Computed values

Within GFN1-xTB (tight binding), Zr2TiSSe5 (Cm) (at 4 GPa) (remark: doubtful: it relaxed to a cell whose proportions differ from the given one's by over 8%) is found to have a density of states within about 0.2 eV of the Fermi level of 0.727 states/eV per atom. Within r²SCAN, Li2RhInO4 (P-3m1) is found to have a calculated smallest direct gap of 0.759 eV. Within HSE06@PBE, Mg3Zn3S5Se (P3m1) is found to have a calculated band gap of 2.88 eV. Fe2Co3Au3 (P-4m2) was studied in GGA-PBE, where its volume equals 13.9 Å³ per atom. zinc chromite (Fd-3m) (-2.4% equibiaxial strain in (001)) was studied in GGA-PBEsol (remark: not the ground state), where its volume equals 10.0 Å³ per atom. Experimentally, unstrained ZnCr2O4 (Fd-3m) has a volume of 10.32 Å³/atom (298 K, diffraction). Within GGA-PBE, In7GaAsSb7 (R3m) is found to have a lattice constant a of 4.625 Å, a lattice constant c of 90.46 Å, a density of 5.353 g/cm³, a mean distance to the nearest neighbour of 2.803 Å, a shortest distance from Ga to its first shell of neighbours of 2.706 Å and a longest distance from Ga to its first shell of neighbours of 2.781 Å. WCrO6 (P4/mmm) was studied in PET-OMat-S (machine-learned potential) (remark: without LO-TO splitting), where its top optical phonon equals 692 cm⁻¹. Ni3AuAg2 (P-3m1) (in the Ni3AuIn2 lattice) was studied in GGA-PBE, where its largest spin moment on one atom equals 0.235 μB, its Drude plasma energy (mean over directions) equals 4.066 eV, its Drude plasma energy (in the basal plane) equals 3.902 eV, its Drude plasma energy (along c) equals 4.375 eV, its resistivity times mean free path, ρλ (mean over directions) equals 10.11 10⁻¹⁶ Ω m² and its resistivity times mean free path, ρλ (in the basal plane) equals 10.54 10⁻¹⁶ Ω m².